With PET-OMAD-S (machine-learned potential), we obtain for Ga7N3SbAs3 (R3, #146) an average volume per atom of 18 Å³ per atom.
With DFT (PBEsol), we obtain for AgCuAl (P21/m) an average volume per atom of 14 Å³ per atom.
Experimentally, ScN (Fm-3m) has a volume of 10.94 Å³/atom (diffraction). With DFT (PBEsol), we obtain for B1 ScN an average volume per atom of 11 Å³ per atom.
With DFT (PBEsol), we obtain for Sr2GaSbP (P21/m, #11) an average volume per atom of 29 Å³ per atom.
Calculations on Ru3Pd3Al2Ga4 (C2/m) with PET-OMAD-S (machine-learned potential) yield an average volume per atom of 14 Å³ per atom.
With DFT (PBEsol), we obtain for Zr2N2Se (P63/mmc, #194) an average volume per atom of 15 Å³ per atom.
With DFT (PBEsol), we obtain for Ti4Pd4Zn (I4/mmm, #139) an average volume per atom of 15 Å³ per atom.
Measurements on LuOBr (P4/nmm) find a volume of 19.73 Å³/atom (293 K, diffraction). With optB88-vdW, we obtain for LuOBr (R-3m, #166) (remark: doubtful: the cell isn't fully relaxed) an average volume per atom of 20 Å³ per atom.
In experiments on LaTaO4 (Cmc21), the volume is 13.70 Å³/atom (diffraction). With r2SCAN meta-GGA, we obtain for LaTaO4 (C2/c, #15) an average volume per atom of 14 Å³ per atom.
Measurements on NiGe (Pnma) find a volume of 13.40 Å³/atom (diffraction). Calculations on NiGe (P213, #198) with r2SCAN meta-GGA yield an average volume per atom of 13 Å³ per atom.
Calculations on AlB2N3 (P63/mcm, #193) with r2SCAN+rVV10 yield an average volume per atom of 11 Å³ per atom.
With HISS, we obtain for Cu2Au6In (Immm, #71) an average volume per atom of 17 Å³ per atom.
Calculations on CaAu2GaGe (P4/nmm, #129) with r2SCAN+SOC yield an average volume per atom of 20 Å³ per atom.
With r2SCAN meta-GGA, we obtain for SrAu2SnSe3S (P1) an average volume per atom of 28 Å³ per atom.
Calculations on Zr3V2Ag (P4/mmm, #123) with SevenNet-0 (machine-learned potential) yield an average volume per atom of 19 Å³ per atom.
Calculations on KNaLiNiO2 (I-4m2, #119) with HSE06 hybrid DFT yield an average volume per atom of 15 Å³ per atom.